Simulation summary

Within r2SCAN+rVV10, NaAg3ZrTe4 in P-43m is found to have a mean electron effective mass of 1.30 m_e.
Co4Ni3 in Immm was studied in DFT (r2SCAN), where its mean Bader basin volume (Co) equals 10.5 Å³ and its mean Bader basin volume (Ni) equals 10.8 Å³.
In₆LaBa₅ in Immm, No. 71 was studied in DFT (r2SCAN), where its permittivity at 633 nm (ε1) equals -6.4 and its permittivity at 633 nm (ε2) equals 17.
Within DFT (r2SCAN), Ga₃Cu₂Ti in Cmmm, No. 65 is found to have an electrons per atom (filled shells, Ga 4p) of 2.4 and a band centre from the Fermi level (filled shells, Ga 4p) of -4.00 eV.
Experiment gives Ta2K3S11 (C2/c) a volume of 25.98 Å³/atom (diffraction). Ta₂K₃S₁₁ in C2/c, No. 15 was studied in r2SCAN+rVV10, where its volume equals 25.8 Å³/atom.
CuSc₂ in Cmcm, No. 63 was studied in DFT (r2SCAN), where its interband ε2 (0.5 eV) equals 72, its interband ε2 (0.75 eV) equals 38, its interband ε2 (1 eV) equals 32, its interband ε2 (1.25 eV) equals 21, its interband ε2 (1.5 eV) equals 15 and its interband ε2 (2 eV) equals 13.
Within DFT (r2SCAN), TaNb3Mn8 in P1 is found to have a resistivity times mean free path along worst axis of 30.0 ×10⁻¹⁶ Ω m² and a spin polarisation of current of -1 %.
Within r2SCAN+SOC, Cr₂GaSe₄ in Fd-3m, No. 227 is found to have an orbital moments (spins along a, Cr) of -0.007 μB and an orbital moments (spins along a, Se) of 0.003 μB.
IrZnSn4 in C2/m was studied in DFT (r2SCAN), where its absorption of a small sphere in water (400 to 700 nm) equals 8.8 μm²/μm³ and its absorption of a small sphere in water (700 to 1350 nm) equals 3.1 μm²/μm³.
Within DFT (r2SCAN), K2AgRhF6 in Fm-3m is found to have an energy above hull of 16 meV/atom, a cohesive energy of 3.77 eV/atom and a density of 4.21 g/cm³.
Within r2SCAN+rVV10, C18H28CoN14O2S2 in P-1 is found to have an electron mass (at 5° from [1−10]) of 13 m_e.
Within DFT (r2SCAN), Pd₃Rh in Pm-3m, No. 221 is found to have a mean Bader basin volume (Rh) of 14.9 Å³ and a mean Bader basin volume (Pd) of 14.7 Å³.
Within hybrid DFT (HSE06), Ga₃Ba₃N₅ in C2/c, No. 15 is found to have a calculated least direct gap of 2.60 eV and a calculated band gap with spin-orbit coupling of 2.55 eV.
Within DFT (r2SCAN), AlRh₃Hf₂ in P-3m1, No. 164 is found to have an electrons per atom (filled shells, Hf 5d) of 2.8, a band centre from the Fermi level (filled shells, Hf 5d) of -3.31 eV, an electrons per atom (filled shells, Rh 4d) of 8.3, a band centre from the Fermi level (filled shells, Rh 4d) of -3.37 eV, an electrons per atom (filled shells, Al 3p) of 2.2 and a band centre from the Fermi level (filled shells, Al 3p) of -3.92 eV.
PuRbH₂Cl₈ in P-1, No. 2 was studied in hybrid DFT (HSE06), where its calculated least direct gap equals 2.21 eV.
BeRbSbTe₃ in P2₁/m, No. 11 was studied in r2SCAN+rVV10, where its mean Bader basin volume (Rb) equals 29.2 Å³, its mean Bader basin volume (Be) equals 3.4 Å³, its mean Bader basin volume (Sb) equals 24.6 Å³ and its mean Bader basin volume (Te) equals 46.8 Å³.
AgBiS₂ (silver bismuth disulfide) in R-3m, No. 166 was studied in DFT (r2SCAN), where its mean Bader basin volume (Ag) equals 18.9 Å³, its mean Bader basin volume (Bi) equals 21.7 Å³ and its mean Bader basin volume (S) equals 24.2 Å³.
Within r2SCAN shifted to the HSE06 gap+SOC, La₂GeTe in R3m, No. 160 is found to have a refractive index at long wavelengths of 4.78, an electronic permittivity of 22.8, a refractive index at 589 nm of 3.52, a birefringence at long wavelengths of 0.724, a birefringence at 589 nm of 0.294 and an onset of direct absorption at 1 per μm of 0.25 eV.
Within r2SCAN+rVV10, HfNpSe₄ in Imma, No. 74 is found to have a sizes of spin moments (with spin-orbit coupling, Np) of 2.89 μB.
Within r2SCAN+U, CuAt₂O₆ in P2₁, No. 4 is found to have a net magnetic moment of 0.00 μB/atom.
Bi₆Ti₆Zr in P6/mmm, No. 191 was studied in DFT (r2SCAN), where its absorption of a small sphere in water (400 to 700 nm) equals 12 μm²/μm³ and its absorption of a small sphere in water (700 to 1350 nm) equals 4.8 μm²/μm³.
PdNb₂Ti₆ in P-1, No. 2 was studied in DFT (r2SCAN), where its field gradient Vzz (Pd) equals -2.54 ×10²¹ V/m², its field gradient's asymmetry (Pd) equals 0.81, its quadrupole coupling size (Pd) equals 40.6 MHz and its highest NQR line (Pd) equals 11.1 MHz.
Within r2SCAN+rVV10, Ba2TeS in Pmmn is found to have a volume of 37.8 Å³/atom.
Ag₂PdTi in P4mm, No. 99 was studied in DFT (r2SCAN), where its field gradient Vzz (Ti) equals 1.72 ×10²¹ V/m², its field gradient's asymmetry (Ti) equals 0.00, its quadrupole coupling size (Ti) equals 10.3 MHz, its highest NQR line (Ti) equals 2.21 MHz, its field gradient Vzz (Pd) equals 0.69 ×10²¹ V/m² and its field gradient's asymmetry (Pd) equals 0.00.